Calculated properties

trigonal Cu2ScAlO4 in P-3m1, #164; PBE+U (remark: doubtful); hole mass (harmonic mean over directions): 2.854 m_e
tetragonal HfZrTi2O8 in P422, #89, uniaxial strain ε = -4.5% along [110]; DFT-PBEsol (remark: doubtful); hole mass (harmonic mean over directions): 3.685 m_e
In2GaAlN4 in I-4; DFT-PBE; volume: 13 Å³ per atom
monoclinic WMo5 in P2/m, #10, uniaxial strain ε = -1.5% along [100]; PET-OMat-S (machine-learned potential); energy relative to the unstrained cell: 3.098 meV/atom; uniaxial stress, positive in tension: -4.311 GPa
galena (PbS) in Fm-3m; DFT-PBE; shear modulus (Hill average): 31.52 GPa; Young's modulus (Hill average): 78.88 GPa; elastic constant C11: 127.1 GPa; elastic constant C12: 15.72 GPa; elastic constant C44: 21.12 GPa [measured: shear modulus 31.9 GPa (galena, 298 K, isotropic average), Young's modulus 83.3 GPa (galena, isotropic mean value for mineral), C11 127 GPa (rock salt, 300 K), C12 29.8 GPa (galena, single crystal, 298 K), C44 23 GPa (300 K)]
TaZn2 in Fd-3m; DFT-PBE (remark: without LO-TO splitting); top optical phonon: 330 cm⁻¹
rhombohedral HgCdSeTe in R3m, #160, same cell size and shape as HgZnSeTe; PET-MAD-S 1.6+D3(BJ) (machine-learned potential) (remark: without LO-TO splitting); top optical phonon: 198 cm⁻¹
HfZr2O6 in Immm, at 4.5 GPa; DFT-PBEsol; volume: 11 Å³ per atom
monoclinic HgSiO3 in C2/m, #12; DFT-PBEsol; hole mass (harmonic mean over directions): 1.361 m_e
CoRh in P21/m, on the lattice of CoFe; DFT-PBEsol; theoretical band gap: 0.0 eV
Sc3Al2N5 in R-3m, -1.5% biaxial strain in the (0001) plane; DFT-PBE; theoretical band gap: 0.5 eV
trigonal Y3Sc2AlN6 in P3m1, #156, +2.4% axial strain along [11-20] at fixed cross-section; DFT-PBE (remark: doubtful: the gap is so narrow that the bands may be inverted); hole mass (harmonic mean over directions): 0.396 m_e
orthorhombic K2NaGaAs2 in Ibam, #72, under biaxial strain of -3% in the (001) plane, other dimensions fixed; DFT-PBEsol; mean distance to the nearest neighbour: 2.826 Å; shortest distance from Na to its first shell of neighbours: 2.889 Å; longest distance from Na to its first shell of neighbours: 3.340 Å
monoclinic In5AlPSb5 in Cm, #8, uniaxial strain ε = +1% along [100]; DFT (LDA); lattice constant a: 19.57 Å; lattice constant b: 4.442 Å; lattice constant c: 8.893 Å; density: 5.480 g/cm³; mean distance to the nearest neighbour: 2.669 Å; shortest distance from P to its first shell of neighbours: 2.556 Å
BaEuSi4 in P-3m1; r2SCAN+rVV10; energy of formation: -0.5 eV per atom
rhombohedral InAlO3 in R3c, #161; DFT-PBEsol; energy of formation: -2.3 eV per atom